1. Li2AgAs in Cmcm: r2SCAN+rVV10 formation enthalpy -0.50 eV atom⁻¹
2. Mn2HfAl(110) slab in Fm-3m: DFT-r2SCAN E_vac − E_F 4.11 eV
3. K2Zn3Se4 in P-4m2: DFT-HSE06 calculated energy gap 2.15 eV [experiment: K2Zn3Se4 (P2/c): band gap 3.0 eV (powder, diffuse reflectance)]
4. Hf6Cd4Tl2N3(0001) slab in P3m1: DFT-r2SCAN surface energy σ 0.38 J m-2